Simulation summary

r2SCAN+D4 run on β-PtI2 finished: volume = 33.2 Å³/atom
r²SCAN run on Sb2O3 [C2/m] finished: volume = 18.5 Å³/atom [experimental value: Sb2O3 (Fd-3m): volume 17.17 Å³/atom (diffraction)]
r2SCAN+rVV10 run on cubic perovskite CsHgCl3 finished: incompressibility = 37 GPa
HSE06 run on CsCu2Br3 [Cmcm] finished: theoretical direct gap Eg^dir = 3.08 eV [experimental value: optical gap 3.89 eV (powder, photoluminescence excitation peak at room temperature)]
r²SCAN run on InPaF6 [R-3m] finished: optical dielectric constant calculated with r2SCAN = 2.68
the RPA on formation and cohesion (on PBEsol's orbitals) run on Ti4MoSiB2 [I4/mcm] finished: cohesive energy in the random-phase approximation = 5.60 eV/atom
r²SCAN run on Ta3O7F [Cmm2] finished: formation energy ΔEcp relative to the most competing phases = 9 meV atom⁻¹
GGA-PBE run on Li2MgB2F2 [R3m] finished: volume = 9.9 Å³/atom